Computed values

Formula & Space group & Case & Functional & Average volume per atom [A^3/atom] & experimental value \\
\hline
AuCaGaLa & F-43m & - & PET-OMat-S (machine-learned potential) & 26 & - \\
cubic tantalum carbide & - & (111) plane strained biaxially by -2.4% & MS-B86bl & 11 & unstrained TaC (Fm-3m): volume 11.04 Å³/atom (diffraction) \\
LaLu2O7Ta & Cmcm & (001) plane strained biaxially by -0.75% & SevenNet-0+D3(BJ) (machine-learned potential) & 13 & - \\
C4H3N3 & Pc & uniaxial strain ∥ [001]: +4.5% & r²SCAN+D3(BJ)-ATM & 11 & unstrained C4H3N3 (Pc): volume 10.74 Å³/atom (158 K, diffraction) \\
Ru6Co4CuNi & P3m1 & - & r2SCAN meta-GGA & 12 & - \\
HfMgTe4Tl2 & P4/nbm & - & vdW-DF2 & 39 & - \\
B4GaN3P2 & R3m & - & r2SCAN meta-GGA & 9 & - \\
AuPd3 & Cmmm & at a pressure of 4.5 GPa & OFR2 & 15 & - \\
AlIn7N4P4 & P3m1 & - & DFT (PBEsol) & 19 & - \\
FeNi & Pm-3m & - & DFT-LDA & 11 & FeNi (P4/mmm): volume 11.49 Å³/atom (diffraction) \\
PdAl2 & Fm-3m & at 16 GPa & r²SCAN+D3(BJ)-ATM & 15 & - \\
wurtzite CdO & P63mc & -2% uniaxial strain along [11-20] & DFT-LDA & 15 & unstrained CdO (Fm-3m): volume 12.94 Å³/atom (diffraction) \\
S6SeTeW4 & Pm & - & r²SCAN+D3(BJ) & 19 & - \\
AgMo & R-3m & - & EAM (force field) & 17 & - \\
Pt5Ni7 & C222 & - & MEAM (force field) & 13 & - \\
BiCsInK & R3m & at a pressure of 2 GPa & r2SCAN meta-GGA & 39 & - \\
AsBr2Pb4Sb & P2/m & - & PET-OMat-S (machine-learned potential) & 33 & - \\
In2OSr6 & Fm-3m & uniaxial strain ∥ [111]: -1% & HSE06 hybrid DFT & 34 & - \\
Mg5Zr3 & I4/mmm & - & SOGGA11 & 23 & - \\
Fe3Ir2PdNi6 & Pmm2 & - & SevenNet-l3i5 (machine-learned potential) & 12 & - \\
BaGdGe2 & Cmcm & - & r2SCAN meta-GGA & 28 & - \\
Fe2GeMn2Sc4Si3 & Pm & (010) plane strained biaxially by +3% & DFT (PBEsol) & 15 & - \\
hexagonal La2O3 & P-3m1 & - & PET-OMat-S (machine-learned potential) & 17 & La2O3 (Ia-3): volume 18.62 Å³/atom (diffraction) \\
FeIr3Ta2 & Cmmm & - & DFT (PBEsol) & 14 & - \\